Calculated properties

- FeSi2 (space group Fm-3m), (110) surface, 7.6 Å film: r2SCAN+rVV10 (remark: doubtful: it includes the strain energy of another functional's geometry) γ_surf 1.89 J/m²
- Ni₃Pt₂Si₂ (space group C2/m): HSE06 theoretical bandgap energy 0.00 eV
- Cu₂IrNi₃ (space group P3̄m1): r2SCAN near-Fermi-level density of states (DOS, window half-width ≈ 0.4 eV) 0.990 states/eV per atom, spin polarization near the Fermi level -43.90 %
- CaAlSi (space group I41md): PBEsol bulk modulus B 64 GPa
- Pb₃SnTi₁₂ (space group Imm2): PET-MAD-S 1.6 (machine-learned potential) GH 27.57 GPa, Hill-averaged Young's modulus 75.61 GPa, Γ-point frequency of the computational cell's topmost phonon branch 263.0 cm-1, mixing enthalpy with respect to Cmcm Ti₃Sn and Cmcm Ti₃Pb 4.143 meV/atom, Poisson's ratio (Hill) 0.371, longitudinal sound velocity vl (polycrystalline) 4.274 km/s
- Ga₂Ni₅Pt₂ (110) surface (space group C2/m), slab thickness = 10.1 Å: r2SCAN γ_surf 2.17 J/m²
- ordered Al₀.₇₅In₀.₂₅As₀.₂₅Sb₀.₇₅ (space group Cm): PBEsol theoretical bandgap energy 0.79 eV
- Ba₃Cu₂Pd₂ (010) surface (space group C2/m), slab thickness = 10.9 Å: HISS theoretical bandgap energy 0.00 eV
- A15 Nb₃Si (space group Pm3̄n), substitutional antimony on the niobium site, site fraction 1/24: HSE06 near-Fermi-level density of states (DOS, window half-width ≈ 0.4 eV) 0.615 states/eV per atom
- CeO₂, (111) film, around 9 angstroms thick, outermost oxygen swapped out for selenium: MS0 ionization energy 6.95 eV
- Au₅Ni, (100) film, t_film ≈ 13 Å, surface ∥ parent {100}_tet, Ag replacing the outermost Au: r2SCAN near-Fermi-level density of states (DOS, window half-width ≈ 0.2 eV) 0.456 states/eV per atom
- O₆ScY₃ (space group R3̄), substitutional iridium on the scandium site (site 1 of 2), site fraction 1/4: PBEsol substitution energy E_sub 7.77 eV
- BiCu₂Sc₂ (space group P4/mbm): GAM near-Fermi-level density of states (DOS, window half-width ≈ 0.4 eV) 0.633 states/eV per atom
- TaNbNi4Cu2 (space group Pmm2): vdW-DF3-opt2 (remark: doubtful: it includes the strain energy of another functional's geometry) mixing enthalpy with respect to Pmmn NbNi₂Cu and Pmmn TaNi₂Cu 0.109 meV/atom
- Cd₃Hg₂O₆Zn (space group C2/m): LDA (remark: doubtful: it includes the strain energy of another functional's geometry) mixing enthalpy with respect to R3̄m CdHgO₂ and R3̄m CdZnO₂ 54.01 meV/atom
- ordered Ga₀.₂Al₀.₈P₀.₂As₀.₈ (space group P1): HSE06 theoretical largest spacing between adjacent energy levels near the Fermi level 2.056 eV, theoretical E_gap (HOMO-LUMO) 2.056 eV
- Nb₂Ru₃Ti (101̄0) surface (space group P3̄m1), slab thickness = 15.2 Å: r2SCAN (remark: doubtful: the cells may differ in a second way, such as a distortion that only some of them made, so their differences needn't come from the stated change) near-Fermi-level density of states (DOS, window half-width ≈ 0.2 eV) 0.706 states/eV per atom
- ordered KI₀.₅Cl₀.₅ (space group P4/mmm): PBE0 theoretical bandgap energy 6.08 eV
- TiIn2 (space group Cmmm), (100) surface, 4.2 Å film: r2SCAN+SOC work function 3.95 eV
- AsCZr₃ (110) surface (space group Cmcm), slab thickness = 6.6 Å: HISS near-Fermi-level density of states (DOS, window half-width ≈ 0.2 eV) 0.440 states/eV per atom
- Pd9PtAl4 (space group P1), close pair: PET-OMat-S (machine-learned potential) binding energy Eb of the defect pair (negative for attraction) 0.142 eV
- ordered Mg₀.₂₅Hg₀.₇₅S₀.₇₅Se₀.₂₅ (space group R3m): r2SCAN lattice constant a 4.192 angstrom, c 41.01 angstrom
- ordered Sc₀.₄Ga₀.₂Al₀.₄N (space group R3m), neutral scandium vacancy (site 2 of 2), simulation box of 40 atoms: LDA highest spin magnetic moment among all atomic sites 0.159 μB
- Ta₄W, (100) film, thickness ≈ 7 Å, indexed as {210} in the underlying cubic cell, Mo substituted for the outermost Ta: PBEsol work function 4.19 eV
- TaSe2 (space group P-6m2): r2SCAN+D3(BJ) lattice constant a 3.447 angstrom, c 25.65 angstrom; vs expt.: a = 3.436 Å (4Ha)
- Ca₂O₁₀Pb₃Ti (space group P1̄): PBEsol hole conductivity effective mass (directional harmonic mean) 2.572 m₀, mixing enthalpy with respect to P1̄ CaTi₂O₅ and P1̄ CaPb₂O₅ 34.13 meV/atom
- Nb₂Ru₅Ti₃ (110) surface (space group P4/mmm), slab thickness = 6.5 Å: PBEsol (remark: doubtful) near-Fermi-level density of states (DOS, window half-width ≈ 0.2 eV) 0.752 states/eV per atom
- HP-LaPdSn (101̄0) surface, slab thickness = 6.6 Å: TM (remark: doubtful: it includes the strain energy of another functional's geometry) γ_surf 1.35 J/m²
- PtSe₃Ta₂Te₃ (space group Cm): optB88-vdW near-Fermi-level density of states (DOS, window half-width ≈ 0.4 eV) 0.240 states/eV per atom
- HgSSe₂Zn₂ (space group Cm), neutral sulfur vacancy, supercell size: 36 atoms, reference: pure elements: PBEsol energy of formation 2.26 eV
- ordered Hf₀.₅Ti₀.₅S₁.₂₅Se₀.₇₅ (space group P3m1), substitutional vanadium on the hafnium site (site 1 of 2), site fraction 1/8: HSE06+D3(BJ) (remark: doubtful: the moment doesn't fit the electron count, so bands are partly filled on this k-mesh) theoretical largest spacing between adjacent energy levels near the Fermi level 0.382 eV, theoretical E_gap (HOMO-LUMO) 0.000 eV, net spin magnetisation per cell 2 μB, highest spin magnetic moment among all atomic sites 1.832 μB
- AuCu₃ (space group I4/mmm): PBEsol atomic volume 12.8 Å³ per atom; vs expt.: AuCu3 (Pm-3m): volume = 13.08 Å³/atom (diffraction)